{"formula": "Fe5Co2Pd2Ni", "sg": "Amm2", "case": "+2% uniaxial strain along [100], other dimensions held", "xc": "DFT-PBEsol", "mean distance to the nearest neighbour [Å]": 2.442, "shortest distance from Co to its first shell of neighbours [Å]": 2.346, "longest distance from Co to its first shell of neighbours [Å]": 2.858}
{"formula": "ordered Sn0.125Ge0.875", "sg": "Pmm2, no. 25", "xc": "PET-MAD-S 1.6 (machine-learned potential)", "volume [Å³/atom]": 24.5}
{"formula": "Hf2TaNbC4", "sg": "Imma", "case": "Imma order with 46% unlike pairs", "xc": "DFT-PBE", "density [g/cm³]": 11.91, "mean distance to the nearest neighbour [Å]": 2.264, "lattice constant a [Å]": 6.444, "lattice constant b [Å]": 6.445, "lattice constant c [Å]": 9.114}
{"formula": "Si6GeC5", "sg": "P31m, no. 157", "case": "+1.5% [11-20] uniaxial strain", "xc": "PET-MAD-S 1.6+D3(BJ) (machine-learned potential)", "energy relative to the unstrained cell [meV/atom]": 3.007, "uniaxial stress, positive in tension [GPa]": 5.486}
{"formula": "EuTe", "sg": "Fm-3m, no. 225", "xc": "DFT-PBEsol", "remark": "doubtful", "density of states within about 0.2 eV of the Fermi level [states/eV per atom]": 0.730, "spin polarisation near the Fermi level [%]": 83.28}
{"formula": "PdTaNbSe6", "case": "freestanding sheet", "xc": "DFT-PBE", "work function [eV]": 5.14}
{"formula": "ordered Na0.5Li0.5C", "sg": "Imm2, no. 44", "case": "(010) plane strained biaxially by +1%", "xc": "PET-OMAD-S (machine-learned potential)", "volume [Å³/atom]": 15.3}
{"formula": "FeSe", "case": "sheet, -1% uniaxial strain along a shortest lattice vector", "xc": "DFT-PBE", "remark": "doubtful", "work function [eV]": 4.37}
{"formula": "alpha-GaF3", "experiment": "volume 11.77 Å³/atom (293 K, diffraction)", "xc": "PET-OMat-S+D3(BJ) (machine-learned potential)", "volume [Å³/atom]": 11.9}
{"formula": "BiSbS3", "sg": "R3m, no. 160", "xc": "r²SCAN+D3(BJ)", "remark": "without LO-TO splitting", "top optical phonon [cm-1]": 282}
{"formula": "MnS", "sg": "R-3m", "experiment": "MnS (F-43m): volume 21.95 Å³/atom (diffraction)", "xc": "MACE-MPA-0 (machine-learned potential)", "volume [Å³/atom]": 16.8}
{"formula": "ZrCrMnOs", "sg": "I-4m2, no. 119", "case": "in the ZrMoMnOs lattice", "xc": "DFT (r2SCAN)", "net moment [μB/atom]": 0.88}
{"formula": "PtNi3Si4", "sg": "Cmc21, no. 36", "xc": "rSCAN", "volume [Å³/atom]": 12.7}
{"formula": "Cu2InScO4", "sg": "P-3m1, no. 164", "xc": "DFT-PBE", "mean electron mass [m_e]": 0.48}
{"formula": "Al", "sg": "Fm-3m", "experiment": "shear modulus 26.1 GPa (fcc, polycrystal), Young's modulus 70 GPa (fcc), Poisson's ratio 0.35 (refined aluminium), longitudinal speed of sound 6.35 km/s (ultrasonic)", "xc": "DFT-PBEsol", "density of states within about 0.2 eV of the Fermi level [states/eV per atom]": 0.408, "shear modulus (Hill average) [GPa]": 30.53, "Young's modulus (Hill average) [GPa]": 81.58, "energy relative to the P63/mmc structure [meV/atom]": -13.98, "Poisson's ratio (Hill average)": 0.336, "longitudinal speed of sound in a polycrystal [km/s]": 6.673}
{"formula": "TlAsF6", "sg": "R-3, no. 148", "xc": "DFT-PBE", "remark": "doubtful", "volume [Å³/atom]": 19.4}
{"formula": "LiPbAlBi2", "sg": "Pmmm, no. 47", "case": "(001) plane strained biaxially by +2.4%", "xc": "DFT (LDA)", "longest distance from Pb to its first shell of neighbours [Å]": 3.515, "strain normal to the (001) plane [%]": -2.172}
{"formula": "YScAlN3", "sg": "P3m1, no. 156", "xc": "DFT-PBEsol", "lowest optical phonon at the zone centre (negative if imaginary) [cm⁻¹]": 81.26}
{"formula": "CuZn", "sg": "R-3m, no. 166", "xc": "DFT-PBEsol", "density of states within about 0.2 eV of the Fermi level [states/eV per atom]": 0.272, "mean Fermi velocity [10⁵ m/s]": 11.55}
{"formula": "MgZnSSe", "sg": "P3m1, no. 156", "case": "(0001) plane strained biaxially by -1.2%", "xc": "GLLB-SC", "mean electron mass [m_e]": 0.18}
{"formula": "SnSi4", "sg": "Cm", "case": "+1.2% biaxial strain in the (001) plane", "xc": "DFT-PBEsol", "lattice constant a [Å]": 6.993, "lattice constant b [Å]": 4.047, "lattice constant c [Å]": 16.46, "density [g/cm³]": 3.328, "mean distance to the nearest neighbour [Å]": 2.401, "shortest distance from Sn to its first shell of neighbours [Å]": 2.526}
{"formula": "MgZnSn2O6", "sg": "R3, no. 146", "xc": "DFT-PBEsol", "remark": "without LO-TO splitting", "top optical phonon [cm-1]": 610}
{"formula": "Mn5NiSnGe", "sg": "Amm2", "case": "-1.5% uniaxial strain along [001]", "xc": "DFT-PBE", "longest distance from Ni to its first shell of neighbours [Å]": 2.770, "mean transverse strain [%]": 0.433}
{"formula": "ZrMo5N6", "sg": "C2/m, no. 12", "xc": "rVV10", "calculated band gap [eV]": 0.00}
{"formula": "BiSb3Se3Te3", "sg": "R3m, no. 160", "xc": "PET-OMAD-S+D3(BJ) (machine-learned potential)", "volume [Å³/atom]": 27.6}
{"formula": "CuMnAs", "sg": "Pmm2, no. 25", "case": "(001) plane strained biaxially by -0.5%", "xc": "DFT-PBEsol", "volume [Å³/atom]": 13.6}
{"formula": "MgZn2HgSe4", "sg": "Pmm2, no. 25", "xc": "PBE+D3(BJ)", "remark": "without LO-TO splitting", "top optical phonon [cm-1]": 325}
{"formula": "ordered Si0.5Sn0.5", "sg": "P63/mmc, no. 194", "xc": "DFT-PBEsol", "density of states within about 0.2 eV of the Fermi level [states/eV per atom]": 0.517, "mean Fermi velocity [10⁵ m/s]": 10.60, "energy relative to the I-4m2 structure [meV/atom]": 42.02}
{"formula": "Ca2Ge", "sg": "Fm-3m", "case": "+4.5% biaxial strain in the (001) plane", "xc": "DFT-PBE", "energy relative to the unstrained cell [meV/atom]": 31.55, "mean in-plane stress, positive in tension [GPa]": 3.436}
{"formula": "LaP3O9", "sg": "C2221", "xc": "DFT-PBEsol", "remark": "doubtful", "hole mass (harmonic mean over directions) [m_e]": 3.267}
{"formula": "BaFI", "sg": "F-43m, no. 216", "case": "under 4 GPa", "xc": "WC", "calculated smallest direct gap [eV]": 5.062}
{"formula": "Hg3Zn3S5Se", "sg": "P3m1, no. 156", "case": "(0001) plane strained biaxially by +1%", "xc": "DFT-PBEsol", "calculated band gap [eV]": 0.00}